First-principles data

Crystal & Symmetry & Case & Functional & Remark & Result & measured \\
\hline
WMo$_2$STe$_3$Se$_2$ & Cm & +3% equibiaxial strain in (001) & rVV10 & without LO-TO splitting & top zone-centre optical mode 337 cm-1 & - \\
BiSb$_3$STe$_5$ & Pm & +2.4% uniaxial deformation along [001] & r2SCAN+rVV10 & - & mean atomic volume 33 Å^3/atom & - \\
SnPbGe2 & Pmc21 & +1.6% biaxial strain in the (001) plane, other dimensions held & r2SCAN meta-GGA & without LO-TO splitting & top zone-centre optical mode 216 cm-1 & - \\
HfZrTi$_2$Ge$_2$Si$_6$ & C2 & - & r2SCAN meta-GGA & - & volumetric mass density 6.017 g cm⁻³; nearest-neighbor distance averaged over all atoms 2.605 Å; a-axis length 8.792 Å; cell length b 8.561 Å; unit cell dimension c 4.980 Å; lattice angle β of the conventional cell 90.07 degrees & - \\
Sr$_2$N$_2$Cl & C2/c & - & r2SCAN meta-GGA & - & average DOS within approximately ±0.2 eV of the Fermi level 0.402 states/eV per atom & - \\
NaS & Immm & - & PET-OMat-S+D3(BJ) (machine-learned potential) & - & mean atomic volume 22 Å^3/atom & NaS (R-3m): volume = 26.23 Å³/atom (diffraction) \\
AlP & P4$_2$/mnm & - & DFT-LDA & without LO-TO splitting & top zone-centre optical mode 467 cm-1 & - \\
Sr2Ni3AuZn4 & Amm2 & - & MACE-MPA-0 (machine-learned potential) & - & aggregate shear-wave velocity V$_S$ 1.841 km/s; Θ$_D$ (elastic) 229.9 K & - \\